{"formula": "orthorhombic ZnGeN2", "sg": "Pna21", "xc": "RPBE", "V/N [Å³/atom]": 12.0, "expt.": "volume 11.40 Å³/atom (diffraction)"}